Computed values

PBE gives the (001) surface of BaSi (barium monosilicide) in No. 63 (4.1 Å film) a density of states at the Fermi energy of 1.045 states/eV per atom.
PBE predicts that Zn substituting for Ga in HfZrAuGa3 in R3m (1 in 12) has a unit cell dimension a of 5.321 angstrom, a c-axis lattice parameter of 13.02 angstrom, an avg. dopant–NN distance (6 neighbors) of 2.618 angstrom and a change in average atomic volume of -0.279 %.
HSE06@PBE predicts that the AlBN2 (010) surface in No. 8 (5.3 Å film) has an electron affinity (EA) of 2.65 eV.
PBE predicts that the B2 AlRu (110) surface in No. 221 (8.4 Å film) (remark: doubtful: it includes the strain energy of another functional's geometry) has a γ_surf of 2.16 J/m2.
rSCAN gives Ge substituting for As (site 2 of 3) in Ga4NAs3 in Cm (16.7% Ge) a density of states N(E) averaged over approximately EF ± 0.4 eV of 0.147 states/eV per atom.
HSE06 predicts that the MgCdSSe (11-20) surface in No. 160 (4.2 Å film) has an electron affinity (EA) of 3.26 eV.
PBEsol gives the (10-10) surface of GaF3 (gallium fluoride) in No. 167 (5.7 Å film) (remark: doubtful) a γ_surf of 0.82 J/m2.
HSE06@PBE gives a neutral oxygen vacancy (VO) (next to 3 Be and 1 Mg) in BeMgO2 in No. 156 (36-atom cell) a calculated largest eigenvalue gap in the neighborhood of the Fermi level of 3.588 eV and a calculated highest occupied to lowest unoccupied eigenvalue gap of 2.590 eV.
PBE+D3(BJ) gives BiSb3Se2TeS3 in No. 8 a mean bond length at the Te site for 3-fold coordination of 3.072 angstrom and a mean bond length at the S site for 3-fold coordination of 2.775 angstrom.
PBEsol gives a neutral platinum vacancy (VPt) (site 2 of 3) in IrPt7 in No. 65 (32-atom cell, Pt-rich) a formation enthalpy of 1.00 eV.
PBEsol predicts that hafnium substituting for zirconium (HfZr) (3-fold site) in ZrWN2 in No. 143 (1 in 9) (remark: doubtful) has a ΔE_sub of 0.03 eV.
PBEsol predicts that the (010) surface of Ti3NbCN3 in Cm (6.0 Å film) has a γ_surf of 3.09 J/m2.
Experiment gives AuBr (I41/amd) a volume of 27.85 Å³/atom (diffraction). SevenNet-0 (machine-learned potential) gives I-gold(I) bromide a cell volume per atom of 32.7 A^3/atom.
PBEsol gives CdHgZnTe3 in No. 44 (remark: doubtful: the gap is so narrow that the bands may be inverted) an average electron effective mass of 0.02 m_0.
rev-vdW-DF2 predicts that a sheet of CuSnO2 in P4mm (2 layers) has a cleaving energy of 0.27 J/m2.
PBEsol gives the Y2AlSi2 (100) surface in No. 71 (4.1 Å film) a mean NN distance of 2.655 angstrom, a film thickness measured between the outermost atomic centers of 2.671 angstrom and a smallest interatomic separation of 2.447 angstrom.
PBE+D3(BJ) predicts that a sheet of brucite MgH2O2 in P-3m1 (1 layer) has a direction-averaged hole mass mh (harmonic mean) of 1.126 m_0.
PBEsol predicts that tantalum substituting for hafnium (TaHf) in Hf2TiN3 in No. 71 (10% Ta) has a density of states N(E) averaged over approximately EF ± 0.4 eV of 0.388 states/eV per atom.
r²SCAN+D3(BJ) predicts that neutral antisite aluminum on the gallium sublattice (AlGa) in CuAu-ordered AlGaAs2 in No. 115 (32-atom cell, from the pure elements) (remark: doubtful: it includes the strain energy of another functional's geometry) has a formation enthalpy of -0.33 eV.
When ZnO (phase not stated) is measured, the band gap is 3.2 eV (probably optical gap). BLYP+D3 predicts that rock-salt zinc oxide has a calculated energy gap of 0.98 eV.
vdW-DF-cx predicts that C54 TiSi2 in Fddd has a density of states N(E) averaged over approximately EF ± 0.4 eV of 0.352 states/eV per atom.
PBEsol gives the 2H-LiNbS2 (11-20) surface in No. 194 (6.7 Å film) a mean NN distance of 2.414 angstrom, a film thickness measured between the outermost atomic centers of 5.220 angstrom and a smallest interatomic separation of 2.366 angstrom.
PBE+D3(BJ) gives neutral antisite selenium on the molybdenum sublattice (SeMo) in WMoS3Se in No. 156 (24-atom cell) a mean radial displacement of the defect's first coordination shell (positive outward) of 0.087 angstrom and a maximum host-atom displacement Δr_max of 0.205 angstrom.
PBE predicts that the (010) surface of LiSrSbS3 in P21/c (12.4 Å film) has an electron affinity (EA) of 3.79 eV.